AuIn4 (Ccce) / GGA-PBEsol / volume: 24.2 Å³/atom
Nb2InAsS4 (#164) / PET-OMat-S (machine-learned potential) / bulk modulus: 70 GPa
Y4LaN5 (#166), biaxial ε_∥ = -1%, (0001) plane / GGA-PBE / strain normal to the (0001) plane: 0.513 %
Y2TiGe2 (#127) / PET-OMat-S (machine-learned potential) / bulk modulus: 85 GPa
ordered Al0.5Ga0.5N (#156) / GGA-PBEsol / bulk modulus: 196 GPa
Hg6SeS2Te3 (P31m), -1.5% biaxial strain in the (10-10) plane / GGA-PBEsol / volume: 30.0 Å³/atom
MoSn2 (P6222), -0.8% biaxial strain in the (0001) plane / GGA-PBE / volume: 19.7 Å³/atom
Zn4SSe2Te (#82), +2.25% axial strain along [100] at fixed cross-section / Stillinger-Weber (force field) / energy relative to the unstrained cell: 4.059 meV/atom / uniaxial stress, positive in tension: 2.437 GPa
CrSnO5 (#6) / GGA-PBEsol / density: 4.912 g/cm³ / mean distance to the nearest neighbour: 1.793 Å / lattice constant a: 3.636 Å / lattice constant b: 3.489 Å / lattice constant c: 6.690 Å / β of the conventional cell: 93.06 °
ordered HgS0.5Te0.5 (#115), biaxial ε_∥ = -0.5%, (001) plane / GGA-PBEsol / volume: 29.7 Å³/atom
ReMoSe4 (#187) / r²SCAN / density of states within about 0.2 eV of the Fermi level: 0.601 states/eV per atom
ZrB12 (zirconium dodecaboride) (#225) / RPBE / density of states within about 0.4 eV of the Fermi level: 0.101 states/eV per atom
ordered Zr0.6Ti0.4O2 (#139) / r2SCAN+rVV10 / calculated smallest direct gap: 1.843 eV
MoNbN2 (#164), fixed VMoN2 cell / GGA-PBE / density of states within about 0.4 eV of the Fermi level: 0.369 states/eV per atom
Ti2ScKO6 (#38) / GGA-PBE / hole mass (harmonic mean over directions): 1.732 m_e
HfO2 (hafnium(IV) oxide) (#137), biaxial ε_∥ = -2%, (001) plane / HSE06@PBE / calculated smallest direct gap: 6.565 eV; vs experimental value: unstrained HfO2 (monoclinic, P21/c): smallest direct gap 5.61 eV (powder, 300 K, diffuse reflectance)
Mg2Co2ZnO5 (P1) / PBE+U / lattice constant a: 4.275 Å / lattice constant b: 5.233 Å / lattice constant c: 5.247 Å
TaS2 (tantalum disulphide), two-dimensional (2D) nanosheet / DFT-LDA / density of states within about 0.2 eV of the Fermi level: 0.732 states/eV per atom
Y2Te2Se, sheet / HSE / ionization energy: 6.27 eV
Ir2CoSi6 (#164) / optB86b-vdW / calculated band gap: 0.00 eV
InAuSr4N2 (#38) / SevenNet-l3i5 (machine-learned potential) / volume: 25.4 Å³/atom
Heusler InMnNi2 / GGA-PBE / density of states within about 0.2 eV of the Fermi level: 0.690 states/eV per atom / mean Fermi velocity: 4.574 10⁵ m/s / spin polarisation near the Fermi level: -34.80 % / largest spin moment on one atom: 3.582 μB / Drude plasma energy (mean over directions): 6.080 eV / resistivity times mean free path, ρλ (mean over directions): 7.863 10⁻¹⁶ Ω m²; vs experimental value: ordered moment 3.7 μB (for Mn, 15 K, XMCD)
simple cubic elemental bismuth / revPBE / density of states within about 0.2 eV of the Fermi level: 0.590 states/eV per atom
α-quartz silicon(IV) oxide, +1% (0001) biaxial strain, out-of-plane dimension fixed / GGA-PBE (remark: doubtful: the differences between the cells may be largely numerical noise or rounding) / hole mass (harmonic mean over directions): 3.266 m_e